First-principles data

* NiCoGeSi3 (R3m), (11-20) facet, 3.9 Å thin film: DFT-PBE ⟨dNN⟩ 2.311 Å, film thickness (nucleus to nucleus) 2.195 Å, smallest interatomic separation 2.271 Å
* ordered PtS0.5SeTe0.5 (Cm), (010) facet, 3.8 Å thin film: DFT-PBE (remark: doubtful: the gap is so narrow that the bands may be crossed or inverted) theoretical minimum direct energy gap 0.145 eV
* epsilon-ZrH2 (I4/mmm), point defect O(H), 1/32 substitution: DFT-PBEsol mean density of states in a window of roughly ±0.4 eV centred on EF 0.264 states/eV per atom
* orthorhombic Sb2Se3 (Pnma), sheet, 1 layer: optB88-vdW valence band maximum below the vacuum level 5.47 eV [experimental value: Sb2Se3 (orthorhombic, Pbnm setting, Pnma): ionisation energy = 5.13 eV ((100) face, XPS valence band edge and secondary electron cut-off)]
* Ti3InO6 (R3): DFT-PBEsol net magnetic moment μ 0.29 μB per atom
* AlIn2P2As (P3m1), +1.5% biaxial strain in the (0001) plane, indexed on the ordered cell: DFT-PBE lattice constant a 4.224 Å, unit cell dimension c 10.07 Å
* ZnCr2Se4 (Fd-3m), neutral Se vacancy, 28-atom cell: DFT-r2SCAN mean radial displacement of the defect's first coordination shell (positive outward) 0.253 Å, largest displacement of a host atom 0.641 Å
* ordered TiSe0.5S0.5 (Pmm2), point defect Br(S), +1.2% in-plane biaxial strain, (010)-oriented (hexagonal parent {11-20}), doping level 1 in 8: DFT (LDA) lattice constant a 3.258 Å, lattice parameter b 3.284 Å, unit cell dimension c 5.748 Å, average distance from the dopant site to its 6 nearest neighbors 2.549 Å, relative change in volume per atom 0.682 %